Simulation summary

r2SCAN gives rhombohedral ordered Cd<sub>0.75</sub>Hg<sub>0.25</sub>SbAs in #160 (+3% (0001) biaxial strain) a volume of 26.7 Å³/atom.

PBEsol predicts that rhombohedral ordered Cd<sub>0.2</sub>Zn<sub>0.8</sub>S<sub>0.8</sub>Se<sub>0.2</sub> in #160 has an elastic Debye temperature of 298.9 K.

DD-PBE0 gives rhombohedral SrMgNBr in #166 a calculated band gap of 3.45 eV.

rVV10 gives LuSbCl6 in C2 a formation energy of -1.73 eV/atom.

r2SCAN gives tetragonal Pt<sub>2</sub>IrCu<sub>3</sub> in #123 a volume of 13.3 Å³/atom.

PBEsol predicts that orthorhombic PbMg<sub>3</sub>Se<sub>2</sub>Te<sub>2</sub> in #38 has a formation energy of -0.81 eV/atom.

PBEsol gives HfPdCuIn in F-43m (+3% biaxial strain in the (110) plane) a density of states within about 0.2 eV of the Fermi level of 0.408 states/eV per atom, a mean Fermi velocity of 4.964 10⁵ m/s, an energy relative to the unstrained cell of 19.42 meV/atom and a mean in-plane stress, positive in tension of 6.037 GPa.

LDA predicts that CaMgZnAl in F-43m has a bulk modulus of 51 GPa.

r2SCAN gives orthorhombic ordered Cd<sub>0.25</sub>Zn<sub>0.75</sub>Se<sub>0.25</sub>Te<sub>0.75</sub> in #38 a formation energy of -0.57 eV/atom.

r2SCAN gives monoclinic LuInTa<sub>2</sub>O<sub>8</sub> in #8 a static dielectric constant of 15.9.

r2SCAN predicts that orthorhombic ordered Al<sub>0.75</sub>Ga<sub>0.25</sub>P<sub>0.5</sub>As<sub>0.5</sub> in #25 has a calculated band gap of 1.77 eV.

GW (G0W0@HSE06) predicts that chalcopyrite ZnGeAs<sub>2</sub> (pressurized to 2 GPa) has a calculated band gap of 1.54 eV. Experimentally, ZnGeAs2 (I-42d) at ambient pressure has a band gap of 1.16 eV (thermal gap, extrapolated to 0 K, conductivity).

PBEsol gives HgSb2Se2Cl2 in C2/m (+2.4% biaxial strain in the (001) plane) (remark: without LO-TO splitting) a highest zone-center phonon frequency of 201 cm-1.

SevenNet-l3i5 (machine-learned potential) gives trigonal CaMn<sub>2</sub>P<sub>2</sub> in #164 (-1.5% uniaxial strain parallel to [0001]) a volume of 16.8 Å³/atom.

PET-MAD-S 1.6 (machine-learned potential) predicts that trigonal Ga<sub>3</sub>Al<sub>3</sub>P<sub>2</sub>As<sub>4</sub> in #156 (remark: without LO-TO splitting) has a highest zone-center phonon frequency of 437 cm-1.

PBEsol predicts that orthorhombic MgZrCo in #63 (pressurized to 3 GPa) has a volume of 17.4 Å³/atom.

rSCAN gives BeAg2IBr3 in No. 8 (remark: doubtful: it includes the strain energy of another functional's geometry) an energy of mixing from BeAg2I4 and BeAg2Br4 in the I-42m structure of -1.117 meV/atom.

HSE06 gives tetragonal ordered Cd<sub>0.25</sub>Hg<sub>0.5</sub>Zn<sub>0.25</sub>Te in #115 ((110) biaxial strain, ε<sub>∥</sub> = +2%, ε<sub>⊥</sub> = 0) a mean distance to the nearest neighbour of 2.818 Å, a shortest distance from Zn to its first shell of neighbours of 2.734 Å and a longest distance from Zn to its first shell of neighbours of 2.734 Å.

HSE06 predicts that SrSiN2 in I-42d (on the lattice of SrGeN2) has a calculated band gap of 4.33 eV. As measured, unstrained SrSiN2 (P21/c) has an optical gap of 4.2 eV (roughly, at an unstated temperature).

PBEsol0 predicts that rhombohedral Sr<sub>2</sub>AuP in #166 has a calculated band gap of 1.43 eV.

HSE06 gives tetragonal NbMoCu<sub>6</sub> in #123 (fixed NbMoAl<sub>6</sub> cell) a calculated band gap of 0.00 eV.

SevenNet-0 (machine-learned potential) gives CdAlSiN3 in P21 (+1.5% biaxial strain in the (100) plane) a lowest optical phonon at the zone centre (negative if imaginary) of 103.1 cm⁻¹.

PBEsol predicts that tetragonal CrGe<sub>2</sub> in #139 (fixed CrSi<sub>2</sub> cell) has a lowest optical phonon at the zone centre (negative if imaginary) of 255.0 cm⁻¹.

MS-B86bl predicts that monoclinic BiTeSe in #12 (fixed SbTeSe cell) has a density of states within about 0.2 eV of the Fermi level of 0.344 states/eV per atom.